revPBE+D3(BJ) run on CdSn2Zn3O6 (Pmm2), at 6 GPa finished: calculated VBM–CBM gap = 0.00 eV
PBE+D3(BJ) run on InAs, ε_biax = -1% in the (001) plane finished: calculated VBM–CBM gap = 0.00 eV [measured: unstrained InAs (F-43m): band gap = 0.35 eV (298 K)]
r2SCAN run on monoclinic TaNS (No. 14) (remark: doubtful: so small a gap may close between the k-points) finished: calculated VBM–CBM gap = 0.07 eV
LDA run on trigonal GeBi2Sb2Te7 (No. 156), shear strain of +0.75% between the [1-100] and [0001] directions finished: calculated VBM–CBM gap = 0.21 eV
GW (G₀W₀@PBE) run on HfO2 (P42/nmc), -1% uniaxial strain along [001] finished: calculated VBM–CBM gap = 6.08 eV [measured: unstrained HfO2 (phase not stated): band gap = 5.5 eV]
LDA run on Al8NAs4Sb3 (P3m1), at 0.5 GPa finished: calculated VBM–CBM gap = 0.00 eV
HSE03 run on hexagonal ScN (No. 186), cell parameters taken from InN finished: calculated VBM–CBM gap = 3.80 eV [measured: unstrained ScN (Fm-3m): band gap = 0.9 eV]
HSE06@PBE run on Ge2SeTe (P21/m), +3.6% shear strain between [010] and [100] finished: calculated VBM–CBM gap = 0.48 eV
r2SCAN run on cubic Zr3VO8 (No. 221), at a pressure of 8 GPa finished: calculated VBM–CBM gap = 0.00 eV
WC run on tetragonal BiVO4 (No. 125), ε_biax = +2% in the (001) plane finished: calculated VBM–CBM gap = 1.40 eV
PBEsol run on cubic VFeSi (No. 216) finished: calculated VBM–CBM gap = 0.00 eV
LDA run on cubic BiI (No. 216) finished: calculated VBM–CBM gap = 0.00 eV [measured: BiI (C2/m): band gap = 0.12 eV (at 316 K, by angle-resolved photoemission, on a single crystal)]